rVV10 predicts that the neutral V_O defect (site 3 of 4) in CuI2O6 (P2_1/m, No. 11) (supercell of 36 atoms) has a net spin moment of the cell of 4 μB and a largest spin moment on one atom of 0.629 μB.

HSE06 hybrid DFT predicts that Pd2PtAl (P4/mmm, No. 123) has a density of states within about 0.4 eV of the Fermi level of 0.559 states/eV per atom.

HSE06 hybrid DFT predicts that a V4WRu(100) slab (Cmmm, No. 65) (6.3 Å thick) has a computed band gap of 0.0 eV.

DFT (PBEsol) predicts that Mg8N4H3F (R-3m, No. 166) has an energy of formation of -0.9 eV/atom.

HSE06 hybrid DFT predicts that tetragonal zircon bismuth vanadate has a lattice constant a of 7.310 Å, a lattice constant c of 6.410 Å, a density of 6.281 g/cm³, a mean distance to the nearest neighbour of 1.817 Å and a shortest distance between two atoms of 1.701 Å. In the lab, it shows a = 7.3, c = 6.457 Å (zircon) and a density of 6.25 g/cm³ (dreyerite, X-ray).

HSE06 hybrid DFT predicts that an YTlSSe(11-20) slab (P6_3mc, No. 186) (8.0 Å thick) has a mean distance to the nearest neighbour of 2.760 Å, a distance between the film's outermost nuclei of 7.107 Å and a shortest distance between two atoms of 2.563 Å.

HSE06 hybrid DFT gives a LaVOSe2(010) slab (C2/m, No. 12) (7.8 Å thick) a net moment of 0.4 μB/atom.

r2SCAN meta-GGA gives a CaFeCoC2(100) slab (I-4m2, No. 119) (5.1 Å thick) a surface energy of 2.2 J/m2.

DFT (PBEsol) gives Ba2CuAu3P8 (C2, No. 5) an energy of formation of -0.4 eV/atom.

PET-OMat-S (machine-learned potential) predicts that TiCu3Ag5 (Imm2, No. 44) has an energy of formation of 0.1 eV/atom.

r2SCAN meta-GGA gives the (010) surface of CaSn2Se3 (C2/m) (19.0 Å film) an electron affinity of 4.4 eV.

SOGGA predicts that the Si_Sb defect in enargite-type Cu3SbS4 (1-in-4 replacement) has a density of states within about 0.4 eV of the Fermi level of 0.321 states/eV per atom.

HISS predicts that P substituting for S (next to 1 Hf and 2 Sn) in Hf2NbSnS8 (P2/m) (1 in 16) has a density of states within about 0.4 eV of the Fermi level of 0.111 states/eV per atom.

HSE06 hybrid DFT predicts that the (001) surface of NbSn2 (I4/mmm) (9.3 Å film) has a computed band gap of 0.0 eV. In the lab, bulk NbSn2 (Fddd) shows a band gap of 0 eV (a metal, no gap).

rVV10 gives Pt substituting for Ta (site 1 of 3) in TaSe2 (P-6m2) (1 in 16) (remark: doubtful: the cell isn't fully relaxed) a density of states within about 0.4 eV of the Fermi level of 0.583 states/eV per atom.

HSE06 hybrid DFT predicts that a Na3BrI2(100) slab (Immm, No. 71) (11.0 Å thick) has an electron affinity of 2.1 eV.

HSE06 hybrid DFT gives Bi substituting for Sn (next to 6 Pd and 3 Pt) in PdPtSn (P-62m) (1 in 9) (remark: doubtful: it includes the strain energy of another functional's geometry) a substitution energy of 1.0 eV.

DFT-LDA gives a CdHgS2(100) slab (Pna2_1, No. 33) (14.3 Å thick) an electron affinity of 5.2 eV.

DFT (PBEsol) gives BaFeP (P4/nmm, No. 129) a lattice constant a of 3.802 Å, a lattice constant c of 9.844 Å, a density of 5.232 g/cm³, a mean distance to the nearest neighbour of 2.525 Å and a shortest distance between two atoms of 2.196 Å.

r2SCAN meta-GGA gives a neutral Y interstitial in YZnGa5 (P4/mmm) (28-atom cell) a density of states within about 0.4 eV of the Fermi level of 0.317 states/eV per atom.

optB88-vdW gives an atomically thin sheet of AsSe2 (C2/m, No. 12) (layer count 1) an ionization energy of 5.1 eV.

DFT (PBEsol) gives a thin (10-11)-oriented layer of VSn (roughly 8 Å in thickness, outermost Sn sites occupied by Ge) a net moment of 0.0 μB/atom.

vdW-DF2 predicts that a TiGe(001) slab (Cmcm, No. 63) (5.5 Å thick) has a density of states within about 0.2 eV of the Fermi level of 0.522 states/eV per atom.

HSE12s predicts that a B2 VRu(110) slab (12.6 Å thick) has a density of states within about 0.2 eV of the Fermi level of 0.912 states/eV per atom.